Computed values

With PET-OMat-S+D3(BJ) (machine-learned potential), we obtain for Zr2PbBaO6 (Pmm2) (+3% biaxial strain parallel to (010)) a mean atomic volume of 15 A^3/atom.

With TPSS, we obtain for PbAg2GeTe4 (Ama2) (-1.6% biaxial strain parallel to (001)) a mean atomic volume of 31 A^3/atom.

Experimentally, CuTi (P4/nmm) has a volume of 14.22 Å³/atom (diffraction). Calculations on gamma-CuTi with r²SCAN yield a mean atomic volume of 14 A^3/atom.

With Tersoff (force field), we obtain for SiGe (Amm2) (+2.4% biaxial strain parallel to (100)) a mean atomic volume of 22 A^3/atom.

In the lab, unstrained Si3N4 (P63/m) shows a volume of 10.40 Å³/atom (295 K, diffraction). With GGA-PBEsol, we obtain for γ-Si3N4 (Fd-3m) (+0.8% biaxial strain parallel to (001)) a mean atomic volume of 8 A^3/atom.

Calculations on AlNb3C2 (P63/mmc) with GGA-PBEsol yield a mean atomic volume of 13 A^3/atom.

When unstrained SiO2 (P3221) is measured, the volume is 12.54 Å³/atom (diffraction). Calculations on low quartz (SiO2) (-1% biaxial strain parallel to (0001)) with GGA-PBE yield a mean atomic volume of 13 A^3/atom.

With PET-OMAD-S (machine-learned potential), we obtain for AlV2C MAX phase (+2% biaxial strain parallel to (0001)) a mean atomic volume of 12 A^3/atom.

In the lab, unstrained LiAlO2 (P41212) shows a volume of 10.43 Å³/atom (345 K, diffraction). Calculations on alpha-LiAlO2 (R-3m) (+1.5% biaxial strain in the (0001) plane) with MACE-MPA-0 (machine-learned potential) yield a mean atomic volume of 9 A^3/atom.

Calculations on Ce2NAs (P3m1) with SevenNet-l3i5 (machine-learned potential) yield a mean atomic volume of 25 A^3/atom.

With PET-MAD-S 1.6 (machine-learned potential), we obtain for famatinite-type Cu3AsSe4 (uniaxial [100] strain of -1.5%) a mean atomic volume of 21 A^3/atom.

When unstrained NbO (Pm-3m) is measured, the volume is 12.44 Å³/atom (diffraction). With r²SCAN, we obtain for NbO (Pm-3m) (-1% biaxial strain parallel to (001)) a mean atomic volume of 12 A^3/atom.

Calculations on Sn4TaGe3 (P3m1) with GGA-PBE yield a mean atomic volume of 30 A^3/atom.

Calculations on AlGaAs2 (P3m1) (+1.5% biaxial strain parallel to (0001)) with PET-OMat-S (machine-learned potential) yield a mean atomic volume of 24 A^3/atom.

With MEAM (force field), we obtain for CSi7 (R3) (-1.5% uniaxial strain along [11-20]) a mean atomic volume of 16 A^3/atom.

With PET-OMat-S (machine-learned potential), we obtain for NiCoRuTa (F-43m) a mean atomic volume of 14 A^3/atom.

Experiment gives unstrained AgTi (P4/mmm) a volume of 17.17 Å³/atom (diffraction). With r²SCAN, we obtain for B11 AgTi (+0.8% biaxial strain parallel to (110)) a mean atomic volume of 17 A^3/atom.

Calculations on TlGeI3 (Pm-3m) with PET-OMat-S (machine-learned potential) yield a mean atomic volume of 42 A^3/atom.

Calculations on ZnGaInO4 (R3m) with GGA-PBE yield a mean atomic volume of 12 A^3/atom.

With GGA-PBE, we obtain for TaZrSi2 (P21/m) (uniaxial [001] strain of -0.8%) a mean atomic volume of 16 A^3/atom.

With GGA-PBE, we obtain for Ta2AgLaO7 (I-4m2) a mean atomic volume of 15 A^3/atom.

Experiment gives MnTe (P63/mmc) a volume of 24.89 Å³/atom (diffraction). With GGA-PBEsol, we obtain for MnTe (P63/mmc) a mean atomic volume of 21 A^3/atom.

In experiments on InAgTe2 (I-42d), the volume is 33.02 Å³/atom (diffraction). With PET-MAD-S 1.6 (machine-learned potential), we obtain for InAgTe2 (P4/mmm) a mean atomic volume of 27 A^3/atom.

Measurements on unstrained SnSb (Fm-3m) find a volume of 28.79 Å³/atom (diffraction). Calculations on rock-salt SnSb (Fm-3m) (+3% biaxial strain in the (001) plane) with DFT-LDA yield a mean atomic volume of 29 A^3/atom.

With GGA-PBE, we obtain for Ga2In2SeTe3 (Fmm2) (+2.4% biaxial strain parallel to (001)) a mean atomic volume of 31 A^3/atom.

Measurements on unstrained PbMo6S8 (R-3) find a volume of 18.63 Å³/atom (diffraction). Calculations on PbMo6S8 Chevrel phase (+3% biaxial strain parallel to (0001)) with GFN1-xTB (tight binding) yield a mean atomic volume of 21 A^3/atom.

As measured, unstrained CsAu (Pm-3m) has a volume of 38.71 Å³/atom (diffraction). With GGA-PBE, we obtain for CsAu (Pm-3m) (-2.25% uniaxial strain along [111]) a mean atomic volume of 41 A^3/atom.

Experimentally, unstrained CsGaS2 (C2/c) has a volume of 30.83 Å³/atom (diffraction). With PET-OMAD-S (machine-learned potential), we obtain for CsGaS2-mC16 (C2/c) (-1.2% biaxial strain in the (001) plane) a mean atomic volume of 30 A^3/atom.

Calculations on PtRhW6 (P4/mmm) (-1% biaxial strain parallel to (001)) with GGA-PBEsol yield a mean atomic volume of 15 A^3/atom.

When InN (P63mc) is measured, the volume is 15.39 Å³/atom (diffraction). With GGA-PBEsol, we obtain for rocksalt InN a mean atomic volume of 12 A^3/atom.

Calculations on chalcopyrite GaLiTe2 with PBE+D3(BJ) yield a mean atomic volume of 29 A^3/atom.

With SevenNet-l3i5 (machine-learned potential), we obtain for CsKHCl (P4mm) a mean atomic volume of 34 A^3/atom.